Calculated properties

## Mo2 S3 Se3 W1, ultrathin sheet
DFT (PBEsol) results
remark: doubtful
ionization potential: 6.0 eV

## Al1 Ga2 In2 P5 in Imm2, (010) face, d_slab = 6.0 Å
DFT (PBEsol) results
ionization potential: 5.2 eV

## Mg1 S1 Se1 Sn1 in R3m, (11-20) face, d_slab = 3.9 Å
DFT (PBE) results
ionization potential: 5.2 eV

## Ga1 S4 V1 in Cmcm, (110) face, d_slab = 16.9 Å
hybrid DFT (HSE06) results
ionization potential: 4.9 eV

## Bi1 Sb1 Se1 Te2 in R3m, ultrathin sheet, 1L nanosheet
r2SCAN+D3(BJ) results
remark: doubtful
ionization potential: 5.7 eV

## Ag2 C1 O3 in P2_1/m, (001) face, d_slab = 9.8 Å
DFT (r2SCAN) results
ionization potential: 6.4 eV

## Bi3SbSe3Te3, sheet
revPBE results
remark: doubtful
ionization potential: 5.6 eV

## TiO2(B), (001) face, d_slab = 6.3 Å
DFT (PBE) results
ionization potential: 6.9 eV
observed: TiO2 (P42/mnm): ionisation energy 7.57 eV (single crystal, (001) face, UPS work function plus XPS valence-band edge)

## Cd1 N1 Sb1 Si1 in P3m1, (11-20) face, d_slab = 7.8 Å
DFT (r2SCAN) results
ionization potential: 5.0 eV

## Al1 As1 In1 Sb1 in P3m1, (11-20) face, d_slab = 13.0 Å
DFT (r2SCAN) results
ionization potential: 5.1 eV

## B1 N1 in P-6m2, ultrathin sheet, 3-layer
DFT (r2SCAN) results
ionization potential: 6.0 eV

## C2 Ge1 Si2 Sn1 in P3m1, (11-20) face, d_slab = 5.2 Å
DFT (PBEsol) results
ionization potential: 4.6 eV

## antifluorite Li2Te, (111) face, d_slab = 7.4 Å
DFT-LDA results
ionization potential: 4.9 eV

## CdInAlS4 in R3m, sheet, 1 layer
r2SCAN+D3(BJ) results
remark: doubtful
ionization potential: 5.4 eV

## θ-Al2O3 in C2/m, (100) face, d_slab = 22.9 Å
DFT (PBEsol) results
ionization potential: 6.8 eV

## InGaAlP3 in P3m1, (11-20) surface, 7.9 Å film
MS2 results
ionization potential: 5.7 eV

## 3R-WS2, ultrathin sheet, 1L nanosheet
DFT-LDA results
ionization potential: 5.9 eV
observed: WS2 (R3m): ionisation energy 5.74 eV (film, 1 layer)

## orthorhombic ZnGeN2, (100) face, d_slab = 8.3 Å
PBE+D3 results
ionization potential: 5.3 eV

## LiInS2 in R3m, (11-20) surface, 7.5 Å film
HSE06@PBE results
ionization potential: 7.1 eV

## SnGeS2 in Pmc21, sheet, 5 layers
rVV10 results
remark: doubtful
ionization potential: 3.5 eV

## Bi3SbTe6, sheet
DFT-LDA results
ionization potential: 5.5 eV

## CrOCl, sheet
DFT (r2SCAN) results
ionization potential: 6.1 eV

## HfTiS4 in Cmmm, (010) surface, 8.4 Å film
hybrid DFT (HSE06) results
ionization potential: 6.8 eV

## Hf1 O4 Sn1 in I4_1md, (110) face, d_slab = 7.3 Å
DFT (r2SCAN) results
ionization potential: 8.1 eV

## As1 In3 P1 Sb1 in Imm2, (100) face, d_slab = 4.4 Å
DFT (PBEsol) results
ionization potential: 4.8 eV

## Mg1 O4 Zn3 in P3m1, (11-20) face, d_slab = 4.9 Å
DFT (PBE) results
ionization potential: 5.8 eV

## Al4 Ga1 P2 Sb3 in R3m, (11-20) face, d_slab = 6.2 Å
DFT (PBEsol) results
ionization potential: 5.0 eV

## C1 Ge1, C(Ge)⁰ center in a sheet, supercell size: 32 atoms
DFT (PBE) results
ionization potential: 4.8 eV

## Bi1 S1 Sb1 Te2 in C2/m, ultrathin sheet, 2-layer
PBE+D3 results
ionization potential: 4.4 eV

## Zr2TiSe6, sheet
RPBE results
ionization potential: 5.4 eV

## wurtzite InP, (10-10) face, d_slab = 3.6 Å
hybrid DFT (HSE06) results
ionization potential: 5.7 eV
observed: InP (F-43m): ionisation energy 5.85 eV

## CuPt-ordered Ga2AsSb in R3m, (11-20) face, d_slab = 8.3 Å
rVV10 results
ionization potential: 4.8 eV